Simulation summary

compound	space group	system	measured	theory	remark	result
ordered In0.5Al0.5Sb	P-4m2, No. 115	Ge replacing Sb (Ge_Sb), 1 out of 16	-	r2SCAN meta-GGA	-	lattice constant a 4.472 Å; unit-cell edge length c 6.355 Å; mean dopant–neighbour distance over the 4 closest atoms 2.557 Å; relative change in volume per atom -1.361 %
B2 NiAl	Pm-3m	-	formation enthalpy = -118.4 kJ/mol	DFT (PBE)	-	enthalpy of formation -0.67 eV atom⁻¹
(010) TiGeSi surface	P2_1/c, No. 14	9.8 Å thick film	-	r2SCAN meta-GGA	-	DOS within ~0.2 eV of EF 0.548 states/eV per atom
Ni3CuSn2	P-6m2	(11-20) surface, 8.6 Å film	-	SevenNet-0 (machine-learned potential)	-	surface energy γ 0.48 J/m^2
GaS	P6_3mc, No. 186	two-dimensional (2D) nanosheet, 2L	GaS (2H hexagonal, P63/mmc): band gap = 2.7 eV (few layers, 5 layers, spectroscopic imaging ellipsometry)	PBE0@PBE	-	calculated energy band gap 3.48 eV
Cd3Hg3Be5ZnS12	P31m	-	-	PET-OMat-S+D3(BJ) (machine-learned potential)	-	mean atomic volume 19.7 Å³/atom
(101) FeO surface	P4_2/mmc, No. 131	4.8 Å thick film	-	revPBE	not the ground state; doubtful: it includes the strain energy of another functional's geometry	surface energy γ 0.22 J/m^2
ordered W0.5Mo0.5Te0.5Se1.5	-	two-dimensional (2D) nanosheet	-	optB88-vdW	doubtful	E_vac − E_VBM 5.38 eV
(001) VKSe2 surface	C2/c, No. 15	5.2 Å thick film	-	DFT (PBEsol)	-	mean nearest-neighbour distance 2.531 Å; film thickness t from the outermost nuclear positions 3.383 Å; separation of the closest pair of atoms 2.255 Å
wurtzite AlN	P63mc	(11-20) surface, 7.8 Å film	AlN (P63mc): ionisation energy = 9.5 eV (air-exposed epitaxial film, unchanged after sputter and anneal, synchrotron ARUPS)	HSE06@PBE	-	E_vac − E_VBM 6.58 eV
NaLiH2	P4/mmm	-	-	r2SCAN meta-GGA	-	orientationally averaged electronic relative permittivity εr,∞ 3.189
ordered HfS1.5Se0.5	-	neutral S-site vacancy (V_S) (site 1 of 3) in a sheet, 36-atom simulation cell	-	r2SCAN meta-GGA	doubtful: the moment doesn't fit the electron count, so bands are partly filled on this k-mesh	total magnetization of the cell 0.991 μ_B; largest atomic spin magnetic moment 0.048 μ_B
(11-20) B2NP surface	R3m, No. 160	10.1 Å thick film	-	rSCAN	-	E_vac − E_VBM 4.96 eV
InGaNAs	P3m1	neutral As vacancy, 36-atom cell, from the pure elements	-	DFT (PBEsol)	-	defect formation energy 1.76 eV
PtSeTe	P3m1	(11-20) surface, 5.9 Å film	-	DFT (PBE)	-	vacuum work function 5.18 eV
SnGe2S4O2	P1, No. 1	-	-	MACE-MPA-0+D3(BJ) (machine-learned potential)	-	bulk modulus B0 31 GPa
Nb2O5	Cmcm, No. 63	-	Nb2O5 (C2/c): volume = 11.91 Å³/atom (diffraction)	SevenNet-0 (machine-learned potential)	-	mean atomic volume 15.0 Å³/atom
(010) In2Cu3ScO6 surface	C2/m, No. 12	9.8 Å thick film	-	PBE+U	doubtful: it includes the strain energy of another functional's geometry	surface energy γ 0.97 J/m^2
GaTaO4	Pmc21	(010) surface, 15.0 Å film	-	DFT (PBE)	-	surface energy γ 0.31 J/m^2
ordered NbW0.5Mo0.5S4	Pmm2, No. 25	P replacing S (P_S) (next to 1 Nb and 2 W), 1 out of 16	-	r2SCAN meta-GGA	-	DOS within ~0.4 eV of EF 0.442 states/eV per atom
MgCdZn2Se3S	Cm	-	-	PET-OMat-S (machine-learned potential)	-	bulk modulus B0 52 GPa
Cd3F2BrCl3	Fmm2	-	-	DFT (PBE)	doubtful	harmonic mean of the directional hole effective masses 1.137 m_0
Ti	Im-3m	-	-	DFT (PBEsol)	-	DOS within ~0.4 eV of EF 2.274 states/eV per atom
InScYN3	I4mm, No. 107	C replacing N (C_N) (next to 4 In, 1 Sc and 1 Y), 1 out of 15	-	r2SCAN+D3(BJ)	-	total magnetization of the cell 1 μ_B; largest atomic spin magnetic moment 0.518 μ_B